Calculated properties

According to DFT-PBEsol, NbTi₂O₆ in P-31m, No. 162 has a calculated band-gap energy of 0.00 eV.
At the r2SCAN+D3(BJ) level, C₆F₄I₂ in P2₁/c, No. 14 (at 1.5 GPa) shows a mean atomic volume of 16.0 Å³/atom. As measured, C6F4I2 (P21/c) at ambient pressure has a volume of 17.39 Å³/atom (180 K, diffraction).